PBEsol predicts that Si substituting for In (next to 4 Sb) in In2AlAsSb2 (P3m1) (5.56% Si) has an a-axis length of 4.404 Å, a c of 10.83 Å, an average distance from the impurity site to the 4 nearest atoms of 2.612 Å and a ΔV/V (per-atom volumes) of -0.641 %.

PBEsol predicts that orthorhombic ScCoSi (Pnma, #62) has an a-axis length of 6.389 Å, a lattice constant b of 3.956 Å, a c of 6.728 Å, a volumetric mass density of 5.155 g/cm³, a ⟨dNN⟩ of 2.427 Å and a shortest nearest-neighbor distance of 2.301 Å. In experiments on ScCoSi (Pnma), a = 6.401 Å (powder, Guinier X-ray diffraction, on the paper's own axes).

r2SCAN gives Ta substituting for Nb (site 5 of 8) in Nb2CN (Pm) (1 in 16) (remark: doubtful: the cells may differ in a second way, such as a distortion that only some of them made, so their differences needn't come from the stated change) an a-axis length of 6.314 Å, a lattice constant b of 3.144 Å, a c of 8.901 Å and an average distance from the impurity site to the 6 nearest atoms of 2.206 Å.

PBEsol gives orthorhombic ordered Sn0.5Si0.5O2 (C222_1, #20) an a-axis length of 7.191 Å, a lattice constant b of 7.214 Å, a c of 7.469 Å, a volumetric mass density of 3.613 g/cm³ and a ⟨dNN⟩ of 1.693 Å.

r2SCAN predicts that N substituting for O (site 5 of 5) in tetragonal ordered BaZr0.5Hf0.25Ti0.25O3 (I4mm, #107) (4.17% N doping) has an a-axis length of 8.272 Å, a c of 8.397 Å, an average distance from the impurity site to the 2 nearest atoms of 2.136 Å and a ΔV/V (per-atom volumes) of 0.904 %.

PBEsol gives cubic FeCo (Pm-3m, #221) an a-axis length of 2.797 Å, a volumetric mass density of 8.707 g/cm³, a ⟨dNN⟩ of 2.423 Å and a mean bond length at the Co site for 8-fold coordination of 2.423 Å. Experimentally, it has a = 2.86 Å (wairauite) and a density of 8.23 g/cm³ (wairauite, calculated from X-ray cell).

PBE predicts that tetragonal ordered Ta0.5Nb0.5Co3 (P4/mmm, #123) has an a-axis length of 3.632 Å and a c of 7.258 Å.

PBE gives orthorhombic TiSiO4 (Pmn2_1, #31) an a-axis length of 2.828 Å, a lattice constant b of 8.979 Å and a c of 4.419 Å.